Simulation summary

At the rev-vdW-DF2 level, Zr2Sn2S5Se3 (Pm, #6) shows a formation energy per atom of -0.95 eV/atom.
At the PET-OMat-S (machine-learned potential) level, Ti2IrPtSi4 (Pm, #6) shows a formation energy per atom of -0.51 eV/atom.
According to r²SCAN+rVV10, Nb2Si2CGe3 (Cmm2, #35) (remark: doubtful: it includes the strain energy of another functional's geometry) has a formation energy per atom of 0.29 eV/atom.
At the PET-OMAD-S (machine-learned potential) level, In2AlAsSb2 (Imm2) shows a formation energy per atom of -0.13 eV/atom.
According to PBEsol, SrO (P4/nmm) has a formation energy per atom of -2.56 eV/atom. As measured, SrO (rock salt, Fm-3m) has a formation enthalpy of -141 kcal/mol.
At the PBE level, MgPb2Sn3S6 (P4/mmm, #123) shows a formation energy per atom of -0.58 eV/atom.
At the PBEsol level, WTiO4 (Imm2, #44) shows a formation energy per atom of -2.35 eV/atom.
At the vdW-DF2 level, RhPt3O8 (P2/m, #10) shows a formation energy per atom of -0.84 eV/atom.
At the PET-OMAD-S (machine-learned potential) level, Sn6C5Ge (Pmm2, #25) shows a formation energy per atom of 0.72 eV/atom.
At the WC level, Cs2LiLuCl6 (R-3m, #166) shows a formation energy per atom of -2.31 eV/atom.
At the PBE+U level, Tl2NiFeF7 (Imma) shows a formation energy per atom of -2.37 eV/atom.
According to PBE+U, Ni3SeO6 (P21/c, #14) has a formation energy per atom of -1.12 eV/atom.
At the optB86b-vdW level, Ti2RhCu (P4/mmm, #123) (remark: doubtful: it includes the strain energy of another functional's geometry) shows a formation energy per atom of -0.41 eV/atom.
At the LDA level, Nb2RhGa (Pmmm) (remark: doubtful: it includes the strain energy of another functional's geometry) shows a formation energy per atom of -0.40 eV/atom.
At the rev-vdW-DF2 level, WVSe2Te2 (P-6m2, #187) shows a formation energy per atom of -0.39 eV/atom.
At the r2SCAN level, Rb2TaCl6 (Fm-3m, #225) shows a formation energy per atom of -1.90 eV/atom. Experiment gives Rb2TaCl6 (phase not stated) a formation enthalpy of -1669 kJ/mol (single crystal, 298 K).
According to PBEsol, YAl2N3 (P21/m, #11) has a formation energy per atom of -1.32 eV/atom.
According to LDA, CsPbI3 (Pnma, #62) has a formation energy per atom of -1.34 eV/atom. When it is measured, the formation enthalpy is -538.9 kJ/mol (solution calorimetry in DMSO).
At the PBEsol level, MoO3 (Cmcm, #63) (remark: doubtful: it includes the strain energy of another functional's geometry) shows a formation energy per atom of -2.06 eV/atom. Experiment gives MoO3 (phase not stated) a formation enthalpy of -745.6 kJ/mol (298 K, nonstoichiometric compound).
At the MACE-MPA-0 (machine-learned potential) level, Pt2S3Se (P3m1, #156) (remark: doubtful: it includes the strain energy of another functional's geometry) shows a formation energy per atom of -0.32 eV/atom.
At the PBE level, Co6CdP4 (P-6m2, #187) shows a formation energy per atom of -0.48 eV/atom.
According to TPSS, Cd8S3Se5 (P2/m, #10) (remark: doubtful: it includes the strain energy of another functional's geometry) has a formation energy per atom of -0.50 eV/atom.
At the MACE-MPA-0 (machine-learned potential) level, Ga4Al2N5P (P3m1) shows a formation energy per atom of -0.60 eV/atom.
According to PBEsol, BaCaZr2O6 (P4/mmm, #123) (remark: doubtful: it includes the strain energy of another functional's geometry) has a formation energy per atom of -3.43 eV/atom.
According to PBEsol, Bi2PbSnO6 (Pmm2, #25) has a formation energy per atom of -1.21 eV/atom.
At the rev-vdW-DF2 level, SnMoSe2S2 (P-6m2, #187) (remark: doubtful: it includes the strain energy of another functional's geometry) shows a formation energy per atom of -0.33 eV/atom.
According to PBE, L10 MnGa (P4/mmm) has a formation energy per atom of -0.14 eV/atom.
At the optB88-vdW level, Fe2PtPd (I4/mmm, #139) (remark: doubtful: it includes the strain energy of another functional's geometry) shows a formation energy per atom of -0.14 eV/atom.
At the r²SCAN+rVV10 level, MgCu2ZnO4 (Pmmm, #47) (remark: doubtful: it includes the strain energy of another functional's geometry) shows a formation energy per atom of -1.51 eV/atom.
According to PBEsol, MgGe2ZnO4 (P3m1, #156) has a formation energy per atom of -1.36 eV/atom.
According to PBEsol, GePbCSn (P3m1, #156) has a formation energy per atom of 0.74 eV/atom.
At the LAK level, NaLiB2O4 (C2, #5) (remark: doubtful: it includes the strain energy of another functional's geometry) shows a formation energy per atom of -2.46 eV/atom.